Simulation summary

PBEsol predicts that monoclinic Ag2SbGaSe4 (space group C2) has a cell volume per atom of 27.1 Å³ per atom.

r²SCAN+D3(BJ) gives Sb2Sc2Se3Te3 (space group R3m) (-1% biaxial strain in the (0001) plane) a cell volume per atom of 27.5 Å³ per atom.

r2SCAN predicts that monoclinic CuNbO3 (space group P21/c) (biaxial ε_∥ = +0.8%, (100) plane) has a cell volume per atom of 11.1 Å³ per atom. When unstrained CuNbO3 (C2/m) is measured, the volume is 13.54 Å³/atom (diffraction).

r²SCAN+SOC gives cubic RhPtAgAl (space group F-43m) (at 15 gigapascals) a cell volume per atom of 14.1 Å³ per atom.

PBEsol+D3(BJ) gives BiF3 (space group P63/mmc) (at 2.5 GPa) a cell volume per atom of 12.3 Å³ per atom. As measured, BiF3 (Fm-3m) at ambient pressure has a volume of 12.10 Å³/atom (295 K, diffraction).

r2SCAN gives chalcopyrite MgSiP2 a cell volume per atom of 20.9 Å³ per atom. Experimentally, it has a volume of 20.65 Å³/atom (diffraction).

HSE06 predicts that tetragonal ZrIn2Ga (space group I4/mmm) has a cell volume per atom of 20.6 Å³ per atom.

r2SCAN gives tetragonal Cs2CuAuC4 (space group P4/mmm) a cell volume per atom of 29.0 Å³ per atom.

r2SCAN gives orthorhombic GaY2N3 (space group Amm2) a cell volume per atom of 15.3 Å³ per atom.

r²SCAN+rVV10 gives tetragonal MgMnRu4Ga2 (space group P4/mmm) (at 2.5 gigapascals) (remark: doubtful) a cell volume per atom of 13.4 Å³ per atom.

vdW-DF2 predicts that Fe3PtO (space group Pm-3m) (spins parallel) has a cell volume per atom of 12.7 Å³ per atom.

r2SCAN gives orthorhombic ordered W0.5Mo0.5 (space group Cmme) a cell volume per atom of 15.8 Å³ per atom.

r2SCAN predicts that tetragonal LaCo2B2 (space group I4/mmm) (uniaxially strained by +1.5% along [001]) has a cell volume per atom of 13.3 Å³ per atom.

PBEsol gives rhombohedral GaScO3 (space group R3m) a cell volume per atom of 11.6 Å³ per atom.

r2SCAN gives orthorhombic WNi2 (space group Cmcm) (biaxial ε_∥ = -2%, (001) plane) a cell volume per atom of 11.8 Å³ per atom.

r2SCAN gives triclinic Cs2CaSnO4 (space group P-1) (P-1 site ordering) a cell volume per atom of 17.6 Å³ per atom.

SG4 predicts that tetragonal Al2Cu (space group I41/amd) has a cell volume per atom of 14.8 Å³ per atom. Experiment gives Al2Cu (I4/mcm) a volume of 14.96 Å³/atom (diffraction).

EAM (force field) predicts that trigonal Fe3Co2Ni (space group P-3m1) has a cell volume per atom of 11.4 Å³ per atom.

PET-OMat-S (machine-learned potential) predicts that tetragonal V7Mo (space group I4/mmm) has a cell volume per atom of 13.7 Å³ per atom.

PBEsol gives rhombohedral Sc2BiSbO6 (space group R3) a cell volume per atom of 13.8 Å³ per atom.

r2SCAN gives orthorhombic Ba3NiRu2Ir3As6 (space group F222) (biaxial ε_∥ = +2.4%, (100) plane) a cell volume per atom of 22.0 Å³ per atom.

PBEsol predicts that In2Ge2S7 (space group Fd-3m) (at 2 GPa) has a cell volume per atom of 19.8 Å³ per atom.

LDA gives Y3Tl (space group Pm-3m) (+0.75% biaxial strain in the (111) plane) a cell volume per atom of 26.3 Å³ per atom.

r2SCAN predicts that monoclinic Au2HgGeTe2S2 (space group C2) (remark: doubtful: this method may have relaxed the cell to another structure than the given one) has a cell volume per atom of 28.5 Å³ per atom.